Crystal  Space group  Case  Theory  Remark  Result  lab value
TiSSe  P63mc  -  PBE+D3(BJ)  doubtful  density of states within about 0.4 eV of the Fermi level 0.362 states/eV per atom  -
GaAlO3  Cm  -0.8% axial strain in the [001] direction  HSEsol  -  calculated smallest direct gap 5.093 eV  GaAlO3 (alloy, R-3c): band gap = 6.45 eV (film, XPS energy-loss onset)